Calculated properties

| Compound | Symmetry | System | experiment | Method | Remark | Result |
|---|---|---|---|---|---|---|
| BiSbSnTe<sub>4</sub> | R3m | isolated sheet, 1 layer | - | rev-vdW-DF2 | - | valence band maximum below the vacuum level 5.21 eV |
| Al<sub>3</sub>GaO<sub>6</sub> | R3 | substitutional zirconium impurity at the gallium site, 1 in 4 | Al3GaO6 (alloy, R-3c): band gap = 7.88 eV (film, XPS energy-loss onset) | r2SCAN0 | doubtful: the moment doesn't fit the electron count, so bands are partly filled on this k-mesh | calculated widest gap in the density of states around E<sub>F</sub> 7.137 eV; calculated E<sub>gap</sub> (HOMO-LUMO) 0.000 eV; net magnetic moment of the simulation cell (spin only) 0.750 μ_B; maximum local spin moment 0.280 μ_B |
| AsLi<sub>4</sub>P<sub>3</sub>Zn<sub>4</sub> | P-43m | - | - | DFT (LDA) | doubtful | total (electronic + ionic) dielectric constant 15.3 |
| Co<sub>2</sub>IrPt(100) | I-4m2 | 5.5 Å film | - | DFT-PBE | - | electronic density of states near the Fermi level (within about 0.2 eV) 1.726 states/eV per atom; degree of spin polarisation around E<sub>F</sub> -42.27 %; maximum local spin moment 1.892 μ_B |
| Ge<sub>3</sub>Si<sub>4</sub>Sn<sub>3</sub> | R3m | - | - | PET-OMAD-S (machine-learned potential) | - | enthalpy of formation 0.09 eV atom⁻¹ |
| GaInO<sub>6</sub>Sc<sub>2</sub> | R3 | - | - | DFT-PBEsol | - | volume per atom 11.3 A^3/atom |
| NbS<sub>2</sub>Se<sub>2</sub>W | Cm | isolated sheet, 2 layers | - | DFT (LDA) | - | work function Φ 5.93 eV |
| Sn5Si4C3 | Cm | - | - | DFT-PBE | - | enthalpy of formation 0.51 eV atom⁻¹ |
| ThCd2 | - | (11-20) film, about 8 Å thick, with Zr for the outermost Th | - | DFT-PBEsol | - | mean nearest-neighbour distance 2.971 angstrom; vertical distance between the top and bottom atoms 5.145 angstrom; distance from a substituent to the closest unsubstituted atom of the slab 3.046 angstrom |
| β-BiI | C2/m | neutral I vacancy (site 1 of 2), 24-atom cell, Bi-rich | - | MACE-MPA-0+D3(BJ) (machine-learned potential) | - | energy of formation 1.02 eV |
| Fe2P-type GePd<sub>2</sub> | - | - | - | SCAN | - | electronic density of states near the Fermi level (within about 0.4 eV) 0.233 states/eV per atom |
| Al2B3N5 | Cm | neutral N vacancy (site 5 of 5), 30-atom cell | - | HSEsol | - | calculated widest gap in the density of states around E<sub>F</sub> 1.544 eV; calculated E<sub>gap</sub> (HOMO-LUMO) 1.001 eV; net magnetic moment of the simulation cell (spin only) 1 μ_B; maximum local spin moment 0.144 μ_B |
| dhcp elemental potassium(10-10) | - | 16.3 Å film | K (phase not stated): work function = 2.3 eV (polycrystal or average over low-index faces) | DFT-r2SCAN | - | work function Φ 2.40 eV |
| CoPW(001) | Pnma | 10.0 Å film | - | DFT-r2SCAN | - | surface energy γ 2.54 J/m² |
| Bi2Ti4O11 | C2/m | P substituting for O (site 2 of 6), 4.55% P | - | DFT-PBEsol | doubtful | net magnetic moment of the simulation cell (spin only) 1 μ_B; maximum local spin moment 0.285 μ_B |
| CoNiRu | Imm2 | (010) surface, 3.5 Å film | - | DFT-PBEsol | - | calculated E<sub>gap</sub> 0.00 eV |
| Cd2Zn3Se4Te | Imm2 | (100) surface, 4.2 Å film | - | DFT-PBE | - | electron affinity (EA) 3.61 eV |
| Fe8W2MoTi | P3m1 | - | - | DFT-PBEsol | - | electronic density of states near the Fermi level (within about 0.4 eV) 1.360 states/eV per atom |
| Fe2PtPd | Pmmm | (110) surface, 4.3 Å film | - | MACE-MPA-0 (machine-learned potential) | - | surface energy γ 1.62 J/m² |
| CdSTe<sub>4</sub>Zn<sub>4</sub> | Imm2 | - | - | Stillinger-Weber (force field) | - | bulk elastic modulus 58 GPa |
| BiNa<sub>3</sub>O<sub>4</sub> | I-42m | - | BiNa3O4 (monoclinic, P2/c): band gap = 2.61 eV (powder) | HSE06@PBE | - | calculated minimum vertical band gap 3.182 eV |
| monoclinic hafnium(IV) oxide | - | - | band gap = 5.9 eV | MS2 | - | calculated E<sub>gap</sub> 4.15 eV |
| C<sub>2</sub>CdO<sub>6</sub>Zn | R-3 | neutral missing carbon atom, 40-atom cell | - | DFT (LDA) | - | net magnetic moment of the simulation cell (spin only) 4 μ_B; maximum local spin moment 1.154 μ_B |
| 2H-niobium(IV) sulfide | P6<sub>3</sub>/mmc | - | - | PBE+D3(BJ) | - | electronic density of states near the Fermi level (within about 0.2 eV) 0.867 states/eV per atom |